Benchmark for cubic TlI

Volume. Calculations give 42.52 Å³/atom with revPBE, 37.86 Å³/atom with optB88-vdW, 35.36 Å³/atom with PBEsol, 38.96 Å³/atom with PBE+SOC, 39.16 Å³/atom with PBE, 38.55 Å³/atom with r2SCAN-L, 35.45 Å³/atom with HSE06+D3, 37.74 Å³/atom with SCAN, 33.44 Å³/atom with LDA, 38.69 Å³/atom with HSE06, 42.57 Å³/atom with B3LYP, 37.85 Å³/atom with TPSS, 37.01 Å³/atom with revTPSS and 36.99 Å³/atom with AM05. Experiment gives 36.99 Å³/atom (diffraction).

Static dielectric constant. Calculations give 40.6 with r2SCAN+rVV10 and 40.7 with r2SCAN and r2SCAN+rVV10. In the lab it is 29.6 (cubic, 293 K, at 10 kHz).

TO phonon. Calculations give 26.2 cm⁻¹ with r2SCAN-L, 21.9 cm⁻¹ with LAK, 35.9 cm⁻¹ with rVV10, 21.7 cm⁻¹ with SCAN, 36.7 cm⁻¹ with LDA, 38.3 cm⁻¹ with vdW-DF-cx, 24.5 cm⁻¹ with r2SCAN, 28.9 cm⁻¹ with MS2, 35.2 cm⁻¹ with optB86b-vdW, 29.5 cm⁻¹ with OFR2, 35.1 cm⁻¹ with r2SCAN+rVV10, 31.5 cm⁻¹ with PBEsol, 25.1 cm⁻¹ with PET-MAD, harmonic, on a structure that the potential relaxed and DFT didn't and 30 cm⁻¹ with PET-OMAD, harmonic, on a structure that the potential relaxed and DFT didn't. Measurements give 52 cm⁻¹ (CsCl type) and 53 cm⁻¹ (CsCl type, infrared absorption).

Density. Calculations give 7.81 g/cm³ with PBEsol, 7.13 g/cm³ with PBE0, 7.19 g/cm³ with r2SCAN, 7.76 g/cm³ with HSE06+D3, 7.5 g/cm³ with r2SCAN+rVV10 and 6.99 g/cm³ with PBE. Experiment gives 7.45 g/cm³ (red cubic) and 7.37 g/cm³ (high-temperature cubic, powder, 293 K, X-ray density, X-ray diffraction).

Cohesive energy. Calculations give 2.63 eV/atom with AFQMC on cohesion (with the RPA's size correction), 2.62 eV/atom with r2SCAN+rVV10, 2.29 eV/atom with PBE and 2.41 eV/atom with r2SCAN. Measurements give 98.9 kcal/mol, or 2.14 eV per atom (CsCl type).

Lattice constant a. Calculations give 4.205 Å with rev-vdW-DF2, 4.226 Å with SCAN, 4.257 Å with PBE0, 4.357 Å with BEEF-vdW, 4.245 Å with r2SCAN+D4, 4.245 Å with r2SCAN, 4.243 Å with r2SCANh, 4.192 Å with PBE+D3, 4.279 Å with PBE, 4.261 Å with HSE06, 4.188 Å with vdW-DF3-opt2, 4.13 Å with PBEsol, 4.155 Å with vdW-DF-cx and 4.063 Å with LDA. In the lab it is 4.2 Å (cP2).